Simulation summary

| Formula | Symmetry | System | Method | Remark | Result | experimental value |
|---|---|---|---|---|---|---|
| Co8 Ge3 Si1 | Pm, No. 6 | - | PBEsol | - | net spin moment 0.22 μ_B/atom | - |
| ferroelectric LiTaO3 | R3c | - | HSE06 | - | calculated largest energy gap near the Fermi level 5.410 eV; calculated energy separation between the highest filled and lowest empty states 5.410 eV | band gap 4.8 eV (powder, UV-vis diffuse reflectance) |
| Ga1 Mg2 O8 Sc3 | Cm, No. 8 | nitrogen atom occupying an oxygen lattice site (N_O) (site 5 of 8), site fraction 1/16 | r2SCAN | - | total magnetization of the cell 1 μB; largest on-site spin moment 0.692 μB | - |
| Sc4Ga2CN | P-3m1 | neutral N vacancy, 32-atom cell | r2SCAN+SOC | - | mean density of states in a window of roughly ±0.4 eV centred on EF 0.444 states/eV per atom | - |
| Al1 Pb2 Zr5 | I4/mcm, No. 140 | (101) facet, 12.3 Å slab | r2SCAN | - | surface energy σ 1.59 J m-2 | - |
| GdNbO4 | I41/a | (101) surface, 9.4 Å film | HSE06 | - | largest on-site spin moment 6.943 μB | - |
| P2 Rb1 S7 V1 | C2, No. 5 | neutral vanadium self-interstitial, supercell size: 33 atoms, reference: pure elements | HSE06 | doubtful: a label or description may not fit the structure that was computed | formation energy 0.44 eV | - |
| Ni3 Ru1 V4 Zr4 | Amm2, No. 38 | neutral ruthenium antisite on the zirconium site (Ru_Zr) (next to 6 Ni, 1 Ru, 5 V and 4 Zr), simulation box of 36 atoms | r2SCAN | - | mean density of states in a window of roughly ±0.4 eV centred on EF 1.021 states/eV per atom | - |
| WMo | Fd-3m | (111) surface, 10.9 Å film | r2SCAN+SOC | - | surface energy σ 3.68 J m-2 | - |
| As2 In5 Sb3 | R-3m, No. 166 | (11-20) facet, 8.2 Å slab | MACE-MPA-0 (machine-learned potential) | - | surface energy σ 0.25 J m-2 | - |
| Ti5Ta | P-62m | (10-10) surface, 4.3 Å film | r2SCAN-L | - | workfunction 3.28 eV | - |
| Ga1 P1 S3 Se1 | P1, No. 1 | - | SOGGA11-X | - | calculated electronic band gap 5.07 eV | - |